DFT results

As measured, CdSnP2 (I-42d) has a Debye temperature of 264 K (chalcopyrite).
Q: What does RPBE give for chalcopyrite CdSnP2 in I-42d?
A: The longitudinal sound velocity is 4.45 km s⁻¹, the transverse sound velocity is 2.50 km s⁻¹ and the Debye temperature (Θ_D) is 273 K.

In experiments on FeS2 (Pa-3), the electronic permittivity is 19.8 (298 K).
Q: What does r²SCANh give for pyrite FeS2 in Pa-3?
A: The optical permittivity ε_opt is 11.1.

When TiSi (Pnma) is measured, the formation enthalpy is -39.2 kcal/mol (298 K).
Task: estimate the r²SCAN result for FeB-type TiSi in No. 62.
Answer: formation energy per atom -0.8 eV/atom

Q: What does BLYP give for tetragonal LuAg2 in No. 139?
A: The formation energy per atom is -0.4 eV/atom.

Q: What does HSEsol give for wolframite-type MgMoO4?
A: The optical permittivity ε_opt is 4.24.

Task: estimate the PBE0 result for orthorhombic Ba2InSbSe5 in No. 36.
Answer: formation energy per atom -1.3 eV/atom

Experiment gives ZnGeN2 (Pna21) a volume of 11.40 Å³/atom (diffraction).
Task: estimate the AM05 result for orthorhombic ZnGeN2.
Answer: volume per atom 11 Å³/atom

Experimentally, BaGa2Ge2O8 (P21/c) has a volume of 15.61 Å³/atom (diffraction).
Task: estimate the r²SCAN result for monoclinic BaGa2Ge2O8 in No. 14.
Answer: volume per atom 16 Å³/atom

Q: What does PBE+D3 give for A15 Ti3Au?
A: The spin moment of titanium is 0.00 μB.

In the lab, TiSe2 (P-3m1) shows a = 3.54 Å.
Q: What does revPBE give for 1T-TiSe2 in P-3m1 (remark: it relaxed far from the starting structure)?
A: The cell parameter a is 3.574 angstrom and the lattice parameter c is 9.089 angstrom.

Experimentally, Rb3Ti3O(PO4)3(P2O7) (Pca21) has a = 18.297, b = 6.304, c = 14.794 Å (orthorhombic, single crystal, 296.15 K, single-crystal XRD, on the paper's own axes).
Task: estimate the vdW-DF3-opt2 result for orthorhombic Rb3Ti3O(PO4)3(P2O7) in No. 29.
Answer: cell parameter a 18.312 angstrom, b lattice parameter 6.330 angstrom and lattice parameter c 14.830 angstrom

Q: What does HSE06+D3 give for livingstonite (HgSb4S8)?
A: The cell parameter a is 20.939 angstrom, the b lattice parameter is 3.889 angstrom, the lattice parameter c is 29.900 angstrom and the β is 104.28 deg.